Computed values

r2SCAN run on Fe7Co4Ga (space group P-1), (1-20) surface finished: work function = 4.80 eV
r2SCANh run on half-Heusler SnAuSc (space group #216) finished: net magnetic moment = 0.00 μB per atom
the study of adsorption in BEEF-vdW (on RPBE's structures) run on Ni₅Si₂ (space group #66), (130) surface plane finished: spread of the adsorption energy of H over BEEF-vdW's ensemble = 0.08 eV, spread of the adsorption energy of S over BEEF-vdW's ensemble = 0.17 eV, spread of the adsorption energy of H less that of S over BEEF-vdW's ensemble = 0.11 eV
r2SCAN+rVV10 run on W₂Sc₅C₇ (space group #65) finished: calculated band gap = 0.00 eV
r2SCAN run on Bi5Ga2O12 (space group C2/m) finished: bulk modulus = 129 GPa
r2SCAN run on ordered Hf₀.₇₅Ti₀.₂₅C (space group #221) finished: formation energy = -1.01 eV per atom
HSE06 run on Sr10O(PO4)6 (space group P-6) finished: calculated least direct gap = 4.04 eV, density = 3.99 g/cm³, energy above competing phases = -5 meV/atom
r2SCAN run on Ni2In-type GaPtMn finished: largest atomic moment = 4.03 μB, magnetisation = 1.05 T, size of the spin polarisation at Fermi level = 2 % [experimental value: saturation moment per atom = 1.1 μB (single crystal, 2 K, SQUID-VSM magnetometry)]
HSE06 with spin-orbit coupling run on Ti₄Zr₄Pb₇CaO₂₄ (space group #42) finished: excess of the least direct gap over the band gap with spin-orbit coupling in HSE06 = 0.18 eV
r2SCAN run on FeReZr (space group #38) finished: volume = 16.2 Å³ per atom
r2SCAN run on V₂Ti₃Si₃ (space group #193) finished: shear modulus = 109 GPa, Young's modulus = 267 GPa
r2SCAN run on Mg2CoGa3 (space group Cmcm) finished: formation energy = -0.18 eV per atom
r2SCAN run on NbIrSr₂O₆ (space group #14), spin polarization neglected finished: calculated least direct gap = 1.63 eV
r2SCAN run on NiIn12V3O28 (space group Imm2) (remark: the magnetic order is undecided) finished: net magnetic moment = 0.02 μB per atom
r2SCAN run on TaHfC₂ (space group #141) finished: formation energy = -0.92 eV per atom
HSEsol run on K2NaInAs2 (space group Ibam) finished: net magnetic moment = 0.00 μB per atom
r2SCAN run on hexagonal FeGe (space group P6/mmm) finished: volume = 14.6 Å³ per atom [experimental value: FeGe (P213): volume = 12.89 Å³/atom (diffraction)]
r2SCAN run on Y₃Ge₅ (space group #43), Ta as a dilute alloying solute finished: heat of solution of Ta = 0.96 eV, heat of solution of Ta at saturation = 1.70 eV, change of volume by one atom of Ta = -14.3 Å³
r2SCAN+rVV10 run on In₂CuSe₄ (space group #227) finished: formation energy = -0.50 eV per atom
a fit to the RPA's screening (on r2SCAN's bands) run on ordered Hg₀.₂₅Cd₀.₇₅Se (space group #215) finished: inverse range of the screening = 1.15 Å⁻¹
r2SCAN+rVV10 run on Na3SbSe3 (space group P213), (100) surface, atoms: as cut finished: semilocal ionisation energy = 4.81 eV, semilocal electron affinity = 2.48 eV
r2SCAN run on WTi₅C₆ (space group #12), (131) surface plane finished: work function = 3.96 eV
r2SCAN run on Ir₃Mn (space group #194) finished: shear modulus = 132 GPa, Young's modulus = 342 GPa
r2SCAN run on Ti5MnCo6 (space group Immm) finished: net magnetic moment = 0.72 μB per atom